First-principles data

monoclinic W2TiRuO8 (P2/m); SevenNet-l3i5 (machine-learned potential) (remark: doubtful: it relaxed to a cell whose proportions differ from the given one's by over 8%); volume: 11.4 Å³ per atom
orthorhombic sodium germanate (Cmc21), external pressure of 5 GPa; PET-MAD-S 1.6+D3(BJ) (machine-learned potential); volume: 12.6 Å³ per atom; vs measured: Na2GeO3 (Cmc21) at ambient pressure: volume = 13.83 Å³/atom (diffraction)
trigonal Al2InN3 (P-3m1); PET-OMat-S (machine-learned potential); volume: 9.9 Å³ per atom
orthorhombic ZrTi3O8 (Pmmm); DFT-PBEsol; volume: 11.0 Å³ per atom
cubic SrZrO3 (Pm-3m), +3% biaxial strain in the (111) plane; DFT-PBE; volume: 15.0 Å³ per atom; vs measured: unstrained SrZrO3 (Pnma): volume = 13.79 Å³/atom (diffraction)
Ge3HfO8 (Immm), -0.75% uniaxial strain along [010]; PET-MAD-S 1.6 (machine-learned potential); volume: 10.1 Å³ per atom
body-centered cubic potassium; DFT-r2SCAN; volume: 76.4 Å³ per atom; vs measured: volume = 72.23 Å³/atom (78 K, diffraction)
rhombohedral CdZnSeTe (R3m); DFT-PBE; volume: 24.1 Å³ per atom
monoclinic Mo2Sn3S10 (C2/m), -2.4% axial strain in the [010] direction; rev-vdW-DF2; volume: 21.1 Å³ per atom
orthorhombic V3B4 (Immm), -1.6% (001) biaxial strain; MACE-MPA-0 (machine-learned potential); volume: 8.4 Å³ per atom; vs measured: unstrained V3B4 (Immm): volume = 8.62 Å³/atom (295 K, diffraction)
hexagonal LiMnF3 (P6322); DFT-PBE (remark: not the ground state); volume: 11.2 Å³ per atom
chalcopyrite copper gallium sulfide; DFT-PBE; volume: 19.2 Å³ per atom; vs measured: volume = 18.72 Å³/atom (diffraction)